First-principles data

CoOSrTe (space group Cmcm)
functional: MACE-MPA-0 (machine-learned potential)
remark: doubtful: it relaxed to a cell whose proportions differ from the given one's by over 8%; without LO-TO splitting
highest-frequency Γ mode without LO–TO splitting: 402 1/cm

C₆PbSi₅ (space group P31m)
functional: WC
mh* (harmonic average over directions): 0.644 m0

ordered InP₀.₅As₀.₅ (space group P-4m2)
functional: HSE06 hybrid DFT
calculated band-gap energy: 0.96 eV

Bi₂Pb₂Se₅ (space group P-3m1)
functional: LDA (VWN)
remark: doubtful: the gap is so narrow that the bands may be inverted
mh* (harmonic average over directions): 0.174 m0

InN₄Ti₃ (space group Pm-3m)
functional: MACE-MPA-0 (machine-learned potential)
lowest zone-center optical phonon frequency (negative if imaginary): 103.8 1/cm

AlFeLa₂O₆ (space group P4/mmm)
functional: DFT-LDA
remark: doubtful: it includes the strain energy of another functional's geometry
E_f: -3.17 eV atom⁻¹

zinc-blende ZnS, +1.6% biaxial strain in the (001) plane
functional: PBEsol0
calculated band-gap energy: 3.62 eV
measured: unstrained ZnS (β, F-43m): band gap 3.6 eV (0 K)

AlAs₃Ga₂ (space group P6₃mc)
functional: RPBE+D3
average electron effective mass: 0.05 m0

Co₃Pt₂Re₃ (space group P-6m2)
functional: revTPSS
total magnetic moment per atom: 0.42 μB per atom

spinel tricobalt tetrasulfide, +3.6% shear strain between [110] and [001]
functional: GGA-PBE
mean NN distance: 2.164 angstrom
shortest center-to-vertex distance in the Co coordination polyhedron: 2.123 angstrom
longest Co bond length in the first coordination shell: 2.259 angstrom

Ga2AsSb (space group Pmm2), +2% biaxial strain in the (001) plane
functional: CHGNet 0.3.0 (machine-learned potential)
strain energy Es: 1.913 meV/atom
avg. in-plane stress (+ = tension): 0.571 GPa

CuZnO2 (space group P-4m2), +2% biaxial strain in the (001) plane
functional: PET-OMat-S (machine-learned potential)
strain energy Es: 1.386 meV/atom
avg. in-plane stress (+ = tension): 1.091 GPa

AgC₄Cs₄Rh (space group P-3m1)
functional: GGA-PBEsol
average volume per atom: 28.7 Å³/atom

FeMn₂Ni (space group P4/mmm), -0.75% uniaxial strain along [110]
functional: MEAM (force field)
average volume per atom: 11.8 Å³/atom

WNi (space group R-3m)
functional: WC
mean density of states in a window of roughly ±0.2 eV centred on EF: 1.082 states/eV per atom
Fermi velocity averaged over the Fermi surface: 4.295 10⁵ m/s

ordered InP₀.₅Sb₀.₅ (space group P-4m2), +2.4% shear strain between [100] and [001]
functional: DFT-LDA
lowest zone-center optical phonon frequency (negative if imaginary): 48.09 1/cm

rhombohedral BiAlO3 (space group R3c), -0.75% biaxial strain in the (0001) plane
functional: r2SCAN meta-GGA
average volume per atom: 11.0 Å³/atom

BaO₉Sr₂Zr₃ (space group P-3m1)
functional: MACE-MPA-0 (machine-learned potential)
average volume per atom: 15.0 Å³/atom

Ge₂O₆Ti (space group C2), on the lattice of TiSi2O6
functional: GGA-PBEsol
remark: doubtful
mh* (harmonic average over directions): 3.736 m0

2H-tin disulfide (space group P-3m1), +2.4% biaxial strain in the (0001) plane
functional: PBE+D3(BJ)
relative change in the (0001) interplanar spacing: -2.357 %

Pb2MnZnO4 (space group P4/mmm)
functional: GGA-PBE
remark: not the ground state
E_f: -1.07 eV atom⁻¹

HAlO2 (space group Pmn21)
functional: MACE-MPA-0 (machine-learned potential)
average volume per atom: 7.3 Å³/atom
measured: volume 7.05 Å³/atom (diffraction)

rammelsbergite (NiAs2) (space group Pnnm), +1.6% biaxial strain in the (001) plane
functional: r2SCAN meta-GGA
mean density of states in a window of roughly ±0.2 eV centred on EF: 0.379 states/eV per atom
strain energy Es: 5.117 meV/atom
avg. in-plane stress (+ = tension): 3.108 GPa

Al₃As₂GaSb₂ (space group Amm2)
functional: MACE-MPA-0 (machine-learned potential)
GH: 28.31 GPa
E_VRH: 73.08 GPa
Voigt-Reuss-Hill Poisson ratio ν_VRH: 0.291
calculated Vickers hardness (empirical relation): 4.275 GPa
polycrystalline P-wave velocity: 4.742 km s⁻¹
transverse acoustic velocity vT in polycrystalline form: 2.575 km s⁻¹